DFT results

With hybrid DFT (HSE06), we obtain for Ar₂LaInF₆ in Fm3̄m a computed electronic band gap of 8.37 eV.
Calculations on 6H-rubidium magnesium hydride with hybrid DFT (HSE06) yield a computed electronic band gap of 3.69 eV.
Calculations on MgAl₂SnP₄ in I4̄ with r2SCANh yield a computed electronic band gap of 2.24 eV.
Calculations on sodium hexafluoroaluminate in P2₁/c with DFT (PBE) yield a computed electronic band gap of 6.70 eV.
With DFT (r2SCAN), we obtain for CoPdP6 in C2/m a computed electronic band gap of 0.00 eV.
Calculations on manganese(III) oxide in C2/c with hybrid DFT (HSE06) yield a computed electronic band gap of 2.42 eV. In the lab, Mn2O3 (ζ, perovskite, P-1) shows a band gap of 0.45 eV (direct).
Calculations on 4H-AlN in P63mc with DFT (r2SCAN) yield a computed electronic band gap of 4.67 eV. Experimentally, AlN (4H, P63mc) has a band gap of 5.9 eV (film, 298 K, approximate value, epitaxial layer on 4H-SiC, reflectance spectra).
With DFT (PBE), we obtain for strontium tetraborate in P1 a computed electronic band gap of 5.04 eV. When SrB4O7 (orthorhombic Pmn21) is measured, the optical gap is 10.33 eV (optical absorption edge).
With hybrid DFT (HSE06), we obtain for CsAu₃S₂ in P3̄m1 a computed electronic band gap of 2.87 eV.
With hybrid DFT (HSE06), we obtain for Rb₂AuScCl₆ in Fm3̄m a computed electronic band gap of 3.36 eV.
With DFT (r2SCAN), we obtain for Sc₂Hf₅O₁₃ in P1 a computed electronic band gap of 4.87 eV.
With DFT (PBE), we obtain for CsCu₂F₆ in I4₁/amd a computed electronic band gap of 0.00 eV.
Calculations on Dy5S7 in C2/m with DFT (r2SCAN) (remark: 4f levels left out) yield a computed electronic band gap of 0.00 eV.
Calculations on Li₆BiH₂I in P6₃/mmc with hybrid DFT (HSE06) yield a computed electronic band gap of 2.04 eV.
With r2SCAN+rVV10, we obtain for SrCu₂O₂ in I4₁/amd a computed electronic band gap of 2.03 eV. In experiments on it, the band gap is 3.2 eV (p-type).
With hybrid DFT (HSE06), we obtain for barium magnesium carbonate in R3̄m a computed electronic band gap of 6.03 eV.
Calculations on Ba₂YAlSe₅ in P2₁/m with hybrid DFT (HSE06) yield a computed electronic band gap of 1.87 eV.
With HSEsol, we obtain for silver tetraiodozincate in I4̄2m a computed electronic band gap of 3.12 eV.
With r2SCANh, we obtain for BaSr4S5 in Immm a computed electronic band gap of 3.39 eV.
Calculations on KMoSe₂ in P1̄ with DFT (r2SCAN) yield a computed electronic band gap of 0.35 eV.
Calculations on Lu₃Ir₇B₂ in R3̄m (non-spin-polarized) with DFT (PBE) yield a computed electronic band gap of 0.00 eV.
Calculations on KCaBiI₆ in C2 with hybrid DFT (HSE06) yield a computed electronic band gap of 3.67 eV.
With hybrid DFT (HSE06), we obtain for LiBO2 in P-4m2 a computed electronic band gap of 8.35 eV. When LiBO2 (P21/c) is measured, the optical gap is 7.56 eV (vacuum-UV transmission cutoff).
With r2SCAN+rVV10, we obtain for NaAu₃HfSe₄ in P4̄3m a computed electronic band gap of 0.32 eV.
With r2SCANh, we obtain for Na3GaGeO5 in Pna21 a computed electronic band gap of 4.26 eV.
With HSEsol, we obtain for RbCdSb in P6₃/mmc a computed electronic band gap of 0.66 eV.
With DD-r2SCANH with spin-orbit coupling, we obtain for NaGe₂N₃ in Cmc2₁ a computed electronic band gap of 4.74 eV.
Calculations on Na₂HgF₄ in Cmmm with DFT (r2SCAN) yield a computed electronic band gap of 2.91 eV.
Calculations on Tl₃SbSe₃ in R3m with hybrid DFT (HSE06) yield a computed electronic band gap of 1.48 eV.
Calculations on VNS₄ in P1̄ with hybrid DFT (HSE06) yield a computed electronic band gap of 2.58 eV.
With hybrid DFT (HSE06), we obtain for CuIn₂AsTe₂ in I4̄m2 a computed electronic band gap of 0.60 eV.
With hybrid DFT (HSE06), we obtain for BaP2N4 in P6322 a computed electronic band gap of 4.22 eV.